Relaxed structures from a DFT study of Ir on Y's site in YOF (R-3m)

They can include metastable forms and reference structures, such as a clean host or a free molecule. Learned potentials proposed many of the starting structures, and made any amorphous part.

A periodic cell (F44IrO44Y43, atomic moments summing to 1.9 μB), relaxed in r2SCAN:
132
Lattice="-1.8981 -1.0959 12.5995 -11.3886 2.1917 -6.2998 3.7962 -10.9587 -6.2998" pbc="T T T"
O -7.584 -8.771 -10.323
Ir -6.826 -9.213 -8.584
O -5.708 -7.687 -8.578
O -7.564 -4.36 -8.633
Y -3.688 -8.806 -8.023
Y -5.732 -5.442 -7.997
F -1.866 -9.88 -6.992
F -3.809 -6.623 -7.031
F -9.464 -3.297 -6.982
F -7.568 -6.393 -6.922
F -3.785 -8.797 -5.639
F 0.009 -8.78 -5.608
F -9.519 -5.479 -5.586
F -5.611 -5.472 -5.601
F -1.903 -5.492 -5.63
F -7.583 -2.192 -5.602
F -9.48 1.082 -5.624
F -7.582 -8.77 -5.44
Y -1.894 -9.887 -4.551
Y -7.581 -6.622 -4.61
Y -3.767 -6.581 -4.562
Y 0.017 -6.59 -4.568
Y -9.462 -3.334 -4.577
Y -5.67 -3.305 -4.559
Y -7.58 -0.014 -4.557
Y -5.71 -9.854 -4.549
Y 1.85 -9.84 -4.519
O 1.93 -7.63 -4.056
O -5.641 -7.664 -4.002
O -1.883 -7.691 -4.015
O -7.562 -4.408 -4.018
O -3.763 -4.388 -3.992
O -9.493 -1.132 -3.998
O -5.683 -1.107 -4.006
O 1.709 -9.757 -2.372
O -5.682 -9.868 -2.288
O -1.886 -9.881 -2.289
O -7.567 -6.608 -2.295
O -3.757 -6.582 -2.286
O 0.018 -6.598 -2.296
O -9.453 -3.326 -2.294
O -5.665 -3.31 -2.286
O -1.865 -3.295 -2.286
O -11.385 0.016 -2.29
O -7.552 -0.029 -2.27
O -3.771 -0.017 -2.297
Y -5.655 -7.672 -1.756
Y 0.022 -4.425 -1.755
Y -1.867 -1.095 -1.754
Y -9.483 -7.681 -1.75
Y -1.864 -7.695 -1.734
Y 1.931 -7.722 -1.732
Y -7.558 -4.434 -1.747
Y -3.757 -4.401 -1.73
Y -9.405 -1.184 -1.731
Y -5.646 -1.128 -1.735
F -7.561 -8.783 -0.689
F -3.778 -8.78 -0.681
F -9.472 -5.506 -0.69
F -5.664 -5.496 -0.682
F -1.873 -5.489 -0.674
F -7.577 -2.231 -0.698
F -3.758 -2.202 -0.681
F 0.031 -2.216 -0.695
F -0.03 -8.754 -0.633
F -9.524 1.103 -0.629
F -0.021 -10.941 0.711
F -9.46 -7.723 0.688
F -5.672 -7.679 0.672
F -1.911 -7.662 0.71
F -7.574 -4.418 0.682
F -3.774 -4.396 0.703
F 0.019 -4.402 0.671
F -9.466 -1.098 0.657
F -5.703 -1.123 0.661
F -1.835 -1.096 0.688
Y -7.52 -8.747 1.621
Y 0.016 -2.273 1.621
Y -3.761 -8.775 1.732
Y 0.006 -8.771 1.736
Y -9.474 -5.484 1.717
Y -5.685 -5.483 1.75
Y -11.376 -2.207 1.723
Y -7.584 -2.197 1.733
Y -3.79 -2.207 1.727
Y -1.895 -5.492 1.752
O -5.674 -9.85 2.301
O -1.893 -9.872 2.303
O 1.882 -9.856 2.302
O -7.567 -6.629 2.305
O -3.8 -6.586 2.308
O -0.002 -6.564 2.306
O -9.475 -3.286 2.269
O -5.697 -3.302 2.281
O -1.846 -3.287 2.304
O -3.819 -0.053 2.252
O -11.371 -0.043 2.294
O -7.589 -0.011 2.293
O -3.767 -8.784 4.016
O 0.006 -8.762 4.017
O -5.703 -5.48 4.025
O -1.912 -5.479 4.025
O -11.376 -2.216 3.999
O -7.588 -2.2 4.006
O -3.811 -2.231 3.974
Y -11.369 -0.022 4.536
Y -1.86 -9.877 4.57
Y -3.8 -6.581 4.575
Y 0.002 -6.579 4.566
Y -9.486 -3.293 4.555
Y -5.697 -3.287 4.564
Y -1.954 -3.277 4.601
Y -7.572 -0.01 4.565
Y -3.741 -0.006 4.575
F 0.032 -4.345 5.55
F 0.012 -10.966 5.599
F -1.891 -7.68 5.616
F -7.602 -4.392 5.621
F -3.795 -4.381 5.621
F -9.482 -1.105 5.62
F -5.692 -1.119 5.622
F -2.041 -1.205 5.672
F 0.017 -6.546 6.948
F -1.867 -3.355 6.995
F -5.689 -3.306 6.988
F -7.59 -0.009 6.996
Y -3.776 -4.389 8.042
Y -5.672 -1.105 8.027
Y -1.862 -1.082 7.986
O -1.886 -5.508 8.586
O -3.774 -2.202 8.579
O -1.868 -1.106 10.305

A periodic cell (F44IrO44Y43, charge +2), relaxed in r2SCAN:
132
Lattice="-1.8981 -1.0959 12.5995 -11.3886 2.1917 -6.2998 3.7962 -10.9587 -6.2998" pbc="T T T"
O -7.583 -8.773 -10.285
O -7.587 -4.331 -8.642
O -5.974 -7.845 -8.506
Ir -7.585 -8.771 -8.283
Y -3.719 -8.849 -7.989
Y -5.723 -5.402 -7.994
F -3.91 -6.658 -7.142
F -1.885 -9.891 -6.997
F -9.458 -3.265 -7.002
F -7.584 -6.305 -6.932
F -7.577 -8.773 -6.104
F -1.948 -5.535 -5.673
F 0.016 -8.794 -5.635
F -3.706 -8.722 -5.6
F -5.602 -5.454 -5.609
F -9.556 -5.434 -5.605
F -7.63 -2.147 -5.58
F -9.502 1.11 -5.623
Y 1.887 -9.849 -4.672
Y -5.665 -9.869 -4.633
Y -7.57 -6.557 -4.63
Y -3.783 -6.584 -4.571
Y 0.008 -6.59 -4.565
Y -5.672 -3.289 -4.562
Y -7.581 -0.008 -4.566
Y -1.875 -9.866 -4.547
Y -9.48 -3.284 -4.54
O -5.719 -7.698 -4.081
O -1.855 -7.677 -3.995
O 1.904 -7.744 -3.966
O -7.581 -4.39 -4.035
O -3.769 -4.388 -3.997
O -5.67 -1.103 -4.022
O -9.559 -1.059 -3.935
O -5.683 -9.858 -2.326
O -1.899 -9.888 -2.285
O -7.562 -6.578 -2.318
O -3.788 -6.599 -2.328
O 0.03 -6.563 -2.28
O -9.441 -3.293 -2.271
O -5.674 -3.302 -2.295
O -1.875 -3.285 -2.308
O -7.523 -0.047 -2.333
O -3.764 -0.003 -2.307
O 2.197 -10.021 -2.206
O -11.373 0.327 -2.199
Y -9.455 -7.672 -1.797
Y -5.676 -7.678 -1.779
Y 0.002 -4.381 -1.765
Y -1.875 -1.1 -1.784
Y -1.877 -7.679 -1.741
Y 1.939 -7.582 -1.695
Y -7.56 -4.413 -1.743
Y -3.771 -4.396 -1.74
Y -9.381 -1.119 -1.683
Y -5.634 -1.123 -1.745
F 0.125 -8.836 -0.828
F -7.581 -8.775 -0.707
F -3.782 -8.762 -0.683
F -9.483 -5.512 -0.697
F -5.649 -5.485 -0.677
F -1.898 -5.488 -0.693
F -7.543 -2.188 -0.663
F -3.759 -2.202 -0.69
F 0.019 -2.184 -0.69
F -9.23 0.957 -0.635
F -0.038 -10.908 0.695
F -9.469 -7.709 0.671
F -5.703 -7.686 0.663
F -1.823 -7.695 0.658
F -7.591 -4.445 0.697
F -3.742 -4.361 0.731
F 0.014 -4.38 0.666
F -9.497 -1.167 0.687
F -5.613 -1.08 0.72
F -1.865 -1.085 0.676
Y -7.551 -8.758 1.628
Y 0.012 -2.228 1.632
Y -3.788 -8.777 1.733
Y 0.019 -8.768 1.718
Y -9.475 -5.482 1.724
Y -5.678 -5.491 1.737
Y -1.881 -5.486 1.747
Y -11.384 -2.193 1.708
Y -7.581 -2.198 1.732
Y -3.785 -2.198 1.734
O 1.966 -9.883 2.214
O -11.373 0.053 2.213
O -1.902 -9.857 2.281
O -3.785 -6.598 2.274
O 0.005 -6.553 2.313
O -9.481 -3.291 2.276
O -5.696 -3.306 2.266
O -7.581 0.003 2.26
O -5.751 -9.825 2.358
O -7.577 -6.662 2.35
O -1.809 -3.259 2.36
O -3.705 0.043 2.363
O -3.775 -8.796 4.017
O 0.037 -8.779 3.962
O -5.701 -5.476 4.015
O -1.922 -5.495 4.019
O -11.398 -2.162 3.952
O -7.591 -2.18 4
O -3.843 -2.227 3.966
Y -1.869 -9.865 4.537
Y -9.498 -3.245 4.541
Y -11.378 0.02 4.499
Y -3.802 -6.607 4.553
Y 0.016 -6.581 4.557
Y -5.719 -3.299 4.553
Y -1.979 -3.317 4.609
Y -3.842 -0.072 4.61
Y -7.609 0.011 4.551
F 0.01 -4.278 5.467
F 0.028 -10.957 5.603
F -1.86 -7.691 5.609
F -7.64 -4.38 5.606
F -3.793 -4.384 5.603
F -9.511 -1.082 5.598
F -5.69 -1.1 5.616
F -2.119 -1.234 5.653
F 0.027 -6.561 6.97
F -1.868 -3.362 6.985
F -5.7 -3.312 6.959
F -7.634 0.008 7.001
Y -3.794 -4.398 8.02
Y -5.688 -1.099 8.023
Y -1.897 -1.103 7.961
O -3.779 -2.199 8.541
O -1.904 -5.516 8.564
O -1.888 -1.096 10.268

A periodic cell (F44IrO44Y43, charge -2), relaxed in r2SCAN:
132
Lattice="-1.8981 -1.0959 12.5995 -11.3886 2.1917 -6.2998 3.7962 -10.9587 -6.2998" pbc="T T T"
O -7.604 -8.766 -10.377
Ir -6.674 -9.3 -8.655
O -5.589 -7.558 -8.599
O -7.58 -4.354 -8.614
Y -3.796 -8.795 -8.059
Y -5.727 -5.477 -8.012
F -1.876 -9.872 -6.972
F -3.757 -6.573 -6.951
F -9.471 -3.294 -6.965
F -7.583 -6.378 -6.897
F -3.78 -8.772 -5.603
F 0.005 -8.772 -5.591
F -9.536 -5.486 -5.571
F -5.628 -5.47 -5.576
F -1.874 -5.476 -5.587
F -7.558 -2.21 -5.619
F -9.454 1.069 -5.645
F -7.588 -8.771 -5.417
Y -1.894 -9.878 -4.55
Y -7.587 -6.618 -4.599
Y -3.773 -6.582 -4.554
Y -9.479 -3.323 -4.565
Y -5.68 -3.301 -4.559
Y -5.716 -9.85 -4.549
Y 1.883 -9.863 -4.494
Y 0.023 -6.588 -4.539
Y -7.598 0 -4.541
O -5.653 -7.66 -3.98
O -1.882 -7.682 -3.991
O 1.925 -7.637 -4.027
O -7.575 -4.402 -4.013
O -3.767 -4.386 -3.984
O -9.448 -1.169 -4.044
O -5.671 -1.111 -4.009
O -5.687 -9.867 -2.277
O -1.895 -9.876 -2.279
O 1.685 -9.752 -2.349
O -7.586 -6.593 -2.286
O -3.771 -6.581 -2.269
O 0.012 -6.588 -2.268
O -9.481 -3.311 -2.295
O -5.68 -3.308 -2.288
O -1.876 -3.294 -2.272
O -11.44 -0.149 -2.305
O -7.519 -0.041 -2.282
O -3.778 -0.011 -2.282
Y -9.469 -1.087 -1.767
Y -9.489 -7.679 -1.72
Y -5.684 -7.672 -1.726
Y -1.871 -7.692 -1.718
Y 1.932 -7.725 -1.718
Y -7.589 -4.4 -1.745
Y -3.777 -4.396 -1.724
Y 0.02 -4.405 -1.715
Y -5.669 -1.117 -1.732
Y -1.873 -1.095 -1.723
F -7.576 -8.775 -0.678
F -3.786 -8.776 -0.676
F -9.484 -5.483 -0.688
F -5.691 -5.49 -0.688
F -1.887 -5.485 -0.669
F -7.588 -2.213 -0.695
F -3.783 -2.21 -0.687
F 0.018 -2.206 -0.682
F -0.047 -8.754 -0.613
F -9.458 1.076 -0.6
F -0.035 -10.936 0.732
F -9.48 -7.677 0.684
F -5.678 -7.669 0.686
F -1.916 -7.66 0.712
F -7.588 -4.384 0.668
F -3.806 -4.406 0.68
F 0.004 -4.404 0.692
F -9.479 -1.101 0.688
F -5.711 -1.116 0.669
F -1.89 -1.111 0.68
Y -7.562 -8.793 1.747
Y -3.774 -8.766 1.746
Y -9.478 -5.485 1.73
Y -5.704 -5.491 1.748
Y -11.377 -2.204 1.738
Y -7.595 -2.192 1.726
Y -3.796 -2.208 1.73
Y 0.035 -2.214 1.746
Y -0.006 -8.768 1.76
Y -1.903 -5.475 1.76
O -5.616 -9.867 2.258
O -1.9 -9.869 2.32
O 1.872 -9.854 2.32
O -7.589 -6.562 2.278
O -3.801 -6.573 2.311
O -0.017 -6.573 2.316
O -9.479 -3.281 2.286
O -5.71 -3.304 2.281
O -1.917 -3.305 2.277
O -11.379 -0.039 2.316
O -7.591 -0.005 2.3
O -3.829 -0.048 2.264
O -3.781 -8.768 4.022
O -0.007 -8.763 4.038
O -5.694 -5.48 4.021
O -1.91 -5.484 4.033
O -11.375 -2.209 4.026
O -7.585 -2.198 4.006
O -3.824 -2.224 3.981
Y -1.894 -9.87 4.589
Y -3.805 -6.583 4.583
Y -0.003 -6.563 4.58
Y -9.481 -3.296 4.57
Y -5.693 -3.295 4.562
Y -1.924 -3.264 4.586
Y -11.38 -0.013 4.573
Y -7.576 -0.011 4.573
Y -3.748 -0.012 4.58
F 0.003 -10.966 5.615
F -1.899 -7.678 5.638
F -7.583 -4.383 5.627
F -3.806 -4.388 5.639
F 0.018 -4.409 5.634
F -9.463 -1.107 5.616
F -5.688 -1.124 5.627
F -2.075 -1.205 5.702
F 0.004 -6.573 6.986
F -5.681 -3.303 6.999
F -1.879 -3.348 7.023
F -7.558 -0.015 6.98
Y -5.679 -1.103 8.042
Y -1.867 -1.083 8.001
Y -3.773 -4.386 8.055
O -1.882 -5.499 8.621
O -3.78 -2.199 8.6
O -1.88 -1.102 10.318

A periodic cell (F44IrO44Y43, charge -1, atomic moments summing to 1 μB), relaxed in r2SCAN:
132
Lattice="-1.8981 -1.0959 12.5995 -11.3886 2.1917 -6.2998 3.7962 -10.9587 -6.2998" pbc="T T T"
O -7.62 -8.755 -10.381
Ir -6.794 -9.232 -8.611
O -5.628 -7.636 -8.601
O -7.573 -4.362 -8.617
Y -3.731 -8.797 -8.028
Y -5.73 -5.474 -8.006
F -1.872 -9.876 -6.977
F -3.778 -6.596 -6.981
F -9.471 -3.295 -6.967
F -7.576 -6.398 -6.911
F -3.783 -8.788 -5.617
F 0.001 -8.773 -5.598
F -9.527 -5.481 -5.576
F -5.627 -5.475 -5.583
F -1.888 -5.481 -5.603
F -7.57 -2.203 -5.608
F -9.467 1.075 -5.621
F -7.591 -8.77 -5.418
Y -7.587 -6.62 -4.601
Y -3.773 -6.582 -4.552
Y -9.473 -3.323 -4.567
Y -5.678 -3.306 -4.555
Y -5.717 -9.853 -4.547
Y -1.897 -9.883 -4.543
Y 1.858 -9.848 -4.509
Y 0.016 -6.586 -4.547
Y -7.585 -0.011 -4.547
O -5.649 -7.663 -3.985
O -1.886 -7.686 -3.997
O 1.922 -7.631 -4.036
O -7.573 -4.404 -4.01
O -3.768 -4.388 -3.984
O -9.464 -1.143 -4.011
O -5.68 -1.11 -4
O 1.693 -9.754 -2.358
O -5.688 -9.869 -2.277
O -1.894 -9.877 -2.277
O -7.579 -6.602 -2.287
O -3.767 -6.582 -2.27
O 0.012 -6.591 -2.276
O -9.47 -3.316 -2.289
O -5.677 -3.311 -2.284
O -1.874 -3.295 -2.274
O -11.393 -0.079 -2.309
O -7.547 -0.03 -2.262
O -3.778 -0.015 -2.284
Y -9.488 -7.68 -1.73
Y -5.673 -7.675 -1.734
Y -1.87 -7.693 -1.72
Y 1.928 -7.724 -1.721
Y -7.575 -4.42 -1.742
Y -3.771 -4.399 -1.722
Y 0.019 -4.412 -1.727
Y -9.436 -1.148 -1.736
Y -5.662 -1.124 -1.728
Y -1.873 -1.097 -1.733
F -7.574 -8.781 -0.676
F -3.786 -8.779 -0.671
F -9.48 -5.487 -0.69
F -5.682 -5.496 -0.679
F -1.881 -5.485 -0.665
F -7.584 -2.225 -0.693
F -3.783 -2.21 -0.684
F 0.022 -2.206 -0.682
F -0.041 -8.753 -0.618
F -9.512 1.1 -0.611
F -0.03 -10.94 0.724
F -9.475 -7.68 0.681
F -5.682 -7.68 0.69
F -1.917 -7.661 0.716
F -7.583 -4.4 0.68
F -3.794 -4.402 0.695
F 0.011 -4.394 0.692
F -9.469 -1.1 0.676
F -5.712 -1.121 0.67
F -1.885 -1.113 0.678
Y -7.559 -8.773 1.7
Y -3.774 -8.772 1.744
Y -9.479 -5.484 1.727
Y -11.379 -2.205 1.737
Y -7.591 -2.196 1.738
Y -3.796 -2.208 1.733
Y 0.019 -2.228 1.699
Y -0.002 -8.769 1.751
Y -5.698 -5.49 1.753
Y -1.901 -5.481 1.759
O -5.648 -9.869 2.291
O -1.9 -9.87 2.316
O 1.873 -9.854 2.316
O -7.583 -6.592 2.294
O -3.801 -6.581 2.315
O -0.01 -6.567 2.314
O -9.48 -3.284 2.284
O -5.706 -3.306 2.288
O -1.888 -3.294 2.292
O -3.831 -0.051 2.263
O -11.378 -0.042 2.31
O -7.592 -0.01 2.303
O -3.776 -8.775 4.026
O -0.004 -8.762 4.032
O -5.7 -5.487 4.027
O -1.909 -5.476 4.032
O -11.377 -2.213 4.02
O -7.587 -2.202 4.013
O -3.816 -2.228 3.984
Y -1.877 -9.873 4.583
Y -3.8 -6.577 4.584
Y -0.003 -6.572 4.577
Y -9.484 -3.299 4.567
Y -5.695 -3.295 4.568
Y -1.928 -3.263 4.593
Y -11.378 -0.017 4.562
Y -7.577 -0.011 4.573
Y -3.747 -0.01 4.581
F 0.004 -10.965 5.61
F -1.897 -7.676 5.63
F -7.592 -4.396 5.626
F -3.797 -4.383 5.631
F 0.025 -4.382 5.602
F -9.474 -1.107 5.625
F -5.693 -1.124 5.629
F -2.05 -1.201 5.686
F 0.007 -6.56 6.972
F -5.689 -3.306 6.999
F -1.875 -3.349 7.012
F -7.575 -0.014 6.993
Y -5.677 -1.104 8.039
Y -1.868 -1.083 7.999
Y -3.776 -4.388 8.053
O -1.886 -5.502 8.61
O -3.782 -2.202 8.594
O -1.878 -1.103 10.314

A periodic cell (F44IrO44Y43, charge +1, atomic moments summing to 0.9 μB), relaxed in r2SCAN:
132
Lattice="-1.8981 -1.0959 12.5995 -11.3886 2.1917 -6.2998 3.7962 -10.9587 -6.2998" pbc="T T T"
O -7.684 -8.833 -10.225
O -7.59 -4.338 -8.645
O -6.04 -7.877 -8.549
Ir -7.721 -8.851 -8.201
Y -3.797 -8.843 -8.002
Y -5.754 -5.467 -8.002
F -3.92 -6.664 -7.138
F -1.914 -9.889 -6.994
F -9.463 -3.258 -6.987
F -7.581 -6.252 -6.868
F -7.594 -8.767 -5.989
F -1.962 -5.532 -5.665
F -0.007 -8.785 -5.632
F -3.714 -8.706 -5.578
F -5.589 -5.465 -5.581
F -9.568 -5.446 -5.591
F -7.585 -2.176 -5.603
F -9.531 1.111 -5.593
Y -5.67 -9.869 -4.613
Y -1.888 -9.857 -4.557
Y 1.879 -9.833 -4.6
Y -7.579 -6.565 -4.609
Y -3.793 -6.582 -4.556
Y 0.001 -6.571 -4.572
Y -9.479 -3.299 -4.551
Y -5.677 -3.298 -4.564
Y -7.583 -0.019 -4.569
O -5.727 -7.701 -4.051
O -1.866 -7.666 -3.989
O 1.886 -7.677 -4.009
O -7.577 -4.396 -4.021
O -3.767 -4.378 -3.991
O -9.497 -1.11 -3.988
O -5.666 -1.108 -4.024
O -5.686 -9.865 -2.301
O -1.901 -9.87 -2.294
O -7.579 -6.583 -2.294
O -3.804 -6.592 -2.313
O 0.015 -6.549 -2.288
O -9.462 -3.312 -2.271
O -5.682 -3.305 -2.292
O -1.881 -3.281 -2.295
O -7.537 -0.045 -2.336
O -3.776 -0.005 -2.298
O 2.1 -9.804 -2.222
O -11.238 0.122 -2.216
Y -9.472 -7.677 -1.769
Y -5.695 -7.683 -1.75
Y 0.002 -4.375 -1.754
Y -1.885 -7.667 -1.737
Y 1.936 -7.604 -1.708
Y -7.57 -4.41 -1.735
Y -3.781 -4.391 -1.733
Y -9.409 -1.112 -1.696
Y -5.656 -1.119 -1.742
Y -1.884 -1.1 -1.75
F 0.036 -8.79 -0.751
F -7.603 -8.784 -0.688
F -3.79 -8.766 -0.682
F -9.488 -5.524 -0.682
F -5.669 -5.491 -0.671
F -1.908 -5.486 -0.691
F -7.541 -2.206 -0.664
F -3.778 -2.204 -0.683
F 0.019 -2.188 -0.682
F -9.204 0.943 -0.578
F 0.049 -10.977 0.65
F -9.486 -7.734 0.708
F -5.721 -7.701 0.683
F -1.873 -7.682 0.68
F -7.591 -4.435 0.706
F -3.767 -4.376 0.721
F -0.001 -4.396 0.675
F -9.495 -1.178 0.697
F -5.637 -1.088 0.717
F -1.882 -1.095 0.678
Y -7.619 -8.794 1.712
Y -3.809 -8.782 1.739
Y 0.008 -8.765 1.72
Y -9.487 -5.479 1.725
Y -5.697 -5.503 1.746
Y -1.896 -5.497 1.739
Y -11.377 -2.19 1.708
Y -7.581 -2.2 1.736
Y -3.783 -2.198 1.743
Y 0.024 -2.242 1.705
O 1.944 -9.878 2.245
O -11.373 0.042 2.236
O -1.891 -9.875 2.266
O -7.59 -6.661 2.349
O -3.803 -6.601 2.283
O -0.006 -6.569 2.307
O -9.485 -3.29 2.281
O -5.688 -3.305 2.284
O -1.842 -3.276 2.338
O -7.587 0 2.272
O -3.739 0.027 2.344
O -5.758 -9.837 2.352
O -3.793 -8.803 4.008
O 0.018 -8.785 3.978
O -5.709 -5.487 4.017
O -1.919 -5.498 4.005
O -11.395 -2.171 3.969
O -7.587 -2.185 4.011
O -3.817 -2.21 4.003
Y -1.891 -9.871 4.546
Y -9.491 -3.264 4.55
Y -11.38 0.011 4.527
Y -3.813 -6.605 4.555
Y 0.004 -6.587 4.56
Y -5.703 -3.304 4.561
Y -1.913 -3.316 4.575
Y -7.597 0.008 4.558
Y -3.813 -0.012 4.577
F -1.876 -1.09 5.396
F 0.018 -10.959 5.613
F -1.885 -7.685 5.606
F -7.622 -4.407 5.606
F -3.776 -4.395 5.608
F -0.008 -4.361 5.553
F -9.517 -1.086 5.613
F -5.687 -1.077 5.617
F -1.89 -3.239 6.944
F 0.019 -6.566 6.972
F -5.692 -3.302 6.959
F -7.631 0.005 7
Y -3.8 -4.383 8.023
Y -5.688 -1.105 8.023
Y -1.888 -1.095 7.998
O -1.908 -5.474 8.548
O -3.785 -2.191 8.567
O -1.892 -1.1 10.27

A periodic cell (F44IrO44Y43, charge +3, atomic moments summing to 0.9 μB), relaxed in r2SCAN:
132
Lattice="-1.8981 -1.0959 12.5995 -11.3886 2.1917 -6.2998 3.7962 -10.9587 -6.2998" pbc="T T T"
O -7.625 -8.748 -10.25
O -7.59 -4.312 -8.63
O -5.994 -7.923 -8.491
Ir -7.618 -8.755 -8.289
Y -3.682 -8.873 -7.969
Y -5.718 -5.368 -7.978
F -3.944 -6.682 -7.17
F -1.867 -9.901 -6.985
F -9.467 -3.236 -6.99
F -7.57 -6.314 -6.947
F -7.553 -8.788 -6.194
F -1.955 -5.556 -5.678
F 0.017 -8.794 -5.642
F -3.683 -8.72 -5.59
F -9.541 -5.419 -5.605
F -5.6 -5.449 -5.607
F -7.638 -2.137 -5.565
F -9.535 1.126 -5.599
Y 1.861 -9.828 -4.756
Y -5.647 -9.878 -4.624
Y -3.78 -6.588 -4.566
Y 0.005 -6.588 -4.56
Y -7.558 -6.535 -4.621
Y -5.667 -3.286 -4.55
Y -7.578 -0.01 -4.553
Y -1.873 -9.866 -4.531
Y -9.475 -3.277 -4.52
O -5.721 -7.703 -4.091
O -1.843 -7.682 -3.983
O -7.577 -4.383 -4.024
O -3.769 -4.396 -3.992
O -5.666 -1.105 -4.014
O 1.912 -7.781 -3.935
O -9.572 -1.049 -3.909
O -5.681 -9.858 -2.325
O -1.907 -9.895 -2.271
O -7.552 -6.576 -2.32
O -3.783 -6.605 -2.327
O 0.032 -6.55 -2.274
O -9.429 -3.298 -2.252
O -5.665 -3.305 -2.284
O -1.878 -3.286 -2.308
O -7.504 -0.06 -2.326
O -3.759 -0.004 -2.307
O -11.312 0.382 -2.182
O 2.229 -10.042 -2.042
Y -9.442 -7.669 -1.813
Y -5.669 -7.679 -1.783
Y -0.004 -4.369 -1.77
Y -1.877 -1.107 -1.792
Y -1.876 -7.677 -1.735
Y 1.932 -7.516 -1.668
Y -7.548 -4.417 -1.728
Y -3.767 -4.4 -1.733
Y -9.342 -1.14 -1.654
Y -5.615 -1.131 -1.733
F 0.162 -8.852 -0.847
F -7.575 -8.775 -0.712
F -3.783 -8.759 -0.675
F -9.478 -5.524 -0.687
F -5.639 -5.489 -0.666
F -1.897 -5.488 -0.686
F -3.748 -2.201 -0.676
F 0.02 -2.186 -0.692
F -7.517 -2.196 -0.642
F -9.186 0.934 -0.61
F -0.033 -10.92 0.691
F -9.467 -7.727 0.665
F -5.708 -7.688 0.667
F -1.807 -7.698 0.656
F -7.587 -4.46 0.714
F 0.009 -4.371 0.674
F -9.49 -1.184 0.696
F -1.852 -1.077 0.674
F -3.729 -4.356 0.752
F -5.586 -1.07 0.751
Y -7.531 -8.747 1.599
Y 0.012 -2.25 1.605
Y -3.785 -8.78 1.733
Y 0.029 -8.767 1.713
Y -9.471 -5.48 1.734
Y -5.671 -5.489 1.744
Y -11.383 -2.193 1.708
Y -7.578 -2.201 1.746
Y -3.782 -2.201 1.749
Y -1.877 -5.494 1.753
O 1.985 -9.888 2.193
O -11.372 0.062 2.201
O -1.894 -9.857 2.273
O -3.782 -6.605 2.275
O 0.013 -6.551 2.318
O -9.481 -3.293 2.282
O -5.695 -3.31 2.274
O -7.574 0.002 2.269
O -5.764 -9.82 2.377
O -7.584 -6.683 2.375
O -1.794 -3.246 2.388
O -3.659 0.062 2.402
O -11.402 -2.152 3.945
O -3.765 -8.806 4.017
O 0.05 -8.781 3.952
O -5.701 -5.476 4.02
O -1.926 -5.509 4.025
O -7.598 -2.176 4.011
O -3.86 -2.234 3.979
Y -1.862 -9.862 4.521
Y -9.503 -3.226 4.548
Y -11.38 0.026 4.488
Y -3.804 -6.622 4.555
Y 0.023 -6.589 4.562
Y -2.008 -3.351 4.627
Y -5.732 -3.304 4.562
Y -3.895 -0.096 4.638
Y -7.621 0.011 4.564
F 0.009 -4.243 5.445
F 0.025 -10.951 5.586
F -1.85 -7.699 5.611
F -7.644 -4.37 5.615
F -3.802 -4.401 5.606
F -2.1 -1.25 5.636
F -9.533 -1.069 5.614
F -5.712 -1.107 5.63
F 0.031 -6.569 6.979
F -1.876 -3.37 6.988
F -5.699 -3.317 6.964
F -7.646 0.01 7.014
Y -3.8 -4.406 8.021
Y -5.692 -1.105 8.029
Y -1.909 -1.116 7.967
O -3.783 -2.206 8.54
O -1.908 -5.52 8.561
O -1.892 -1.095 10.265

A periodic cell (F22IrO22Y21, charge +4, net moment 2 μB), relaxed in HSE06 with forces of up to 0.31 eV/Å left:
66
Lattice="7.5924 -6.5752 0 -7.5924 -2.1917 6.2998 -1.8981 -7.6711 -6.2998" pbc="T T T"
F -0.084 -8.759 -5.567
Y 3.697 -13.098 -4.791
Y 1.85 -9.867 -4.491
O 2.041 -14.16 -3.866
O 3.803 -11.137 -3.894
O -1.938 -7.618 -3.875
O 1.758 -7.62 -3.901
O -0.093 -10.888 -3.819
O 5.706 -9.742 -2.388
O -0.01 -13.211 -2.265
O 2.008 -9.87 -2.299
O -1.884 -9.402 -2.054
Ir -1.896 -7.662 -1.974
O -3.415 -6.795 -1.967
O -0.366 -6.822 -2.036
Y 3.899 -10.818 -1.675
Y -5.785 -7.797 -1.674
Y -0.012 -4.239 -1.704
Y -3.98 -11.052 -1.632
Y 0.203 -11.056 -1.622
Y 2.028 -7.749 -1.644
F 2.103 -12.146 -0.865
F -1.927 -11.819 -0.879
F 1.717 -5.568 -0.926
F -5.769 -12.046 -0.652
F -7.595 -8.811 -0.692
F 3.857 -8.753 -0.665
F -0.008 -2.179 -0.716
F -4.062 -8.979 -0.584
F 0.318 -8.977 -0.566
F -1.843 -5.141 -0.614
F -1.862 -7.671 0.038
F -1.909 -14.211 0.595
F 0.047 -11.254 0.692
F -5.781 -7.619 0.688
F 5.771 -7.626 0.68
F 3.654 -4.399 0.676
F 0.136 -4.314 0.713
F -3.857 -11.118 0.832
F 2.056 -7.532 0.762
F -3.8 -4.326 0.772
Y -7.555 -8.734 1.559
Y 0.006 -2.251 1.587
Y -1.898 -12.069 1.728
Y -3.853 -8.816 1.724
Y 0.041 -8.75 1.692
Y -5.664 -5.49 1.75
Y -1.913 -5.408 1.739
Y 3.82 -8.742 1.766
Y 1.881 -5.467 1.816
O 1.873 -9.853 2.244
O -1.878 -9.781 2.156
O -3.746 -6.639 2.215
O -0.067 -6.556 2.226
O -7.627 -6.751 2.43
O -1.778 -3.212 2.418
O -3.792 -8.803 3.979
O -0.007 -8.717 3.975
O -5.695 -5.457 3.952
O -1.984 -5.484 4
O -3.869 -2.234 3.959
Y -1.878 -9.788 4.461
Y -3.852 -6.608 4.493
Y -0.066 -6.547 4.494
Y -5.739 -3.287 4.492
F -1.963 -7.637 5.576
